Relaxed structures from a DFT study of GaSb (F-43m) with Ge on 1.56% of the Sb sites (2.7×10²⁰ cm⁻³); periodic array of neutral dopants, at the undoped r2SCAN+rVV10 lattice

They can include metastable forms, forms that only their symmetry keeps from distorting, and reference structures, such as a clean host or a free molecule. Many lattices were held, and may come from another functional.

A doped cell (64 Ga, 1 Ge and 63 Sb atoms), relaxed in r2SCAN on the undoped crystal's lattice:
128
Lattice="0 12.2093 12.2093 12.2093 0 12.2093 12.2093 12.2093 0" pbc="T T T"
Ga 6.106 6.103 0.001
Sb 1.509 1.498 1.498
Sb 4.576 4.575 1.523
Sb 7.634 7.634 1.523
Sb 10.711 10.7 1.498
Ga 0.01 3.039 3.039
Ga 9.17 12.2 3.039
Ga 6.104 3.052 3.052
Ga 3.054 6.103 3.054
Ga 9.157 6.105 3.052
Ga 6.106 9.156 3.054
Sb 4.576 1.523 4.575
Sb 1.522 4.578 4.578
Sb 7.631 4.578 4.578
Sb 4.576 7.634 4.582
Sb 10.686 7.634 4.575
Sb 7.631 10.688 4.578
Sb 13.735 10.683 4.568
Sb 10.683 13.735 4.574
Ga 6.106 0.001 6.103
Ga 3.054 3.054 6.103
Ga 9.157 3.052 6.105
Ga 0.01 6.118 6.118
Ga 6.104 6.105 6.105
Ga 12.208 6.103 6.103
Ga 3.055 9.155 6.123
Ga 9.156 9.156 6.103
Ga 15.259 9.159 6.1
Ga 6.091 12.2 6.118
Ga 12.212 12.207 6.1
Ga 9.158 15.26 6.106
Sb 7.634 1.523 7.634
Sb 4.576 4.582 7.634
Sb 10.686 4.575 7.634
Sb 7.628 7.634 7.634
Sb 13.736 7.63 7.63
Sb 10.682 10.684 7.63
Sb 16.789 10.682 7.63
Sb 7.627 13.735 7.631
Sb 13.735 13.736 7.63
Sb 10.683 16.792 7.631
Sb 1.509 7.659 7.659
Sb 4.55 10.7 7.659
Ga 6.106 3.054 9.156
Ga 3.055 6.123 9.155
Ga 9.156 6.103 9.156
Ga 15.259 6.1 9.159
Ga 6.086 9.155 9.155
Ga 12.209 9.156 9.156
Ga 18.319 9.159 9.159
Ga 9.152 12.207 9.159
Ga 15.262 12.21 9.156
Ga 6.091 15.248 9.167
Ga 12.212 15.267 9.159
Ga 9.17 18.327 9.167
Ga 0.109 9.266 9.266
Ga 2.943 12.1 9.266
Sb 10.711 1.498 10.7
Sb 7.631 4.578 10.688
Sb 13.735 4.568 10.683
Sb 10.682 7.63 10.684
Sb 16.789 7.63 10.682
Sb 4.55 7.659 10.7
Ge 1.526 10.683 10.683
Sb 7.62 10.683 10.683
Sb 13.735 10.683 10.683
Sb 19.851 10.683 10.683
Sb 4.55 13.707 10.666
Sb 10.682 13.736 10.682
Sb 16.789 13.736 10.684
Sb 7.631 16.788 10.679
Sb 13.735 16.799 10.683
Sb 10.711 19.868 10.666
Ga 2.943 9.266 12.1
Ga 0.109 12.1 12.1
Ga 9.17 3.039 12.2
Ga 6.091 6.118 12.2
Ga 12.212 6.1 12.207
Ga 9.152 9.159 12.207
Ga 15.262 9.156 12.21
Ga 6.086 12.212 12.212
Ga 12.209 12.21 12.21
Ga 18.319 12.207 12.207
Ga 3.055 15.243 12.212
Ga 9.156 15.263 12.211
Ga 15.259 15.267 12.207
Ga 12.207 18.333 12.212
Ga 9.176 21.364 12.212
Sb 10.683 4.574 13.735
Sb 7.627 7.631 13.735
Sb 13.735 7.63 13.736
Sb 4.55 10.666 13.707
Sb 10.682 10.682 13.736
Sb 16.789 10.684 13.736
Sb 7.628 13.733 13.733
Sb 13.736 13.736 13.736
Sb 19.844 13.735 13.735
Sb 10.686 16.791 13.733
Sb 16.787 16.792 13.735
Sb 13.752 19.868 13.707
Ga 6.091 9.167 15.248
Ga 3.055 12.212 15.243
Ga 15.252 18.327 15.248
Ga 12.207 21.364 15.243
Ga 9.158 6.106 15.26
Ga 12.212 9.159 15.267
Ga 9.156 12.211 15.263
Ga 15.259 12.207 15.267
Ga 12.208 15.263 15.263
Ga 18.313 15.26 15.26
Sb 10.683 7.631 16.792
Sb 7.631 10.679 16.788
Sb 13.735 10.683 16.799
Sb 10.686 13.733 16.791
Sb 16.787 13.735 16.792
Sb 13.74 16.788 16.788
Sb 19.84 16.788 16.788
Sb 16.787 19.84 16.784
Ga 9.17 9.167 18.327
Ga 12.207 12.212 18.333
Ga 15.252 15.248 18.327
Ga 18.313 18.315 18.315
Sb 16.787 16.784 19.84
Sb 19.844 19.84 19.84
Sb 10.711 10.666 19.868
Sb 13.752 13.707 19.868
Ga 9.176 12.212 21.364
Ga 12.207 15.243 21.364
